Computed values

Task: estimate the MS2 result for hcp Cd (P63/mmc).
Answer: atomic volume 21.2 Å³/atom
Measurements on it find a volume of 21.59 Å³/atom (diffraction).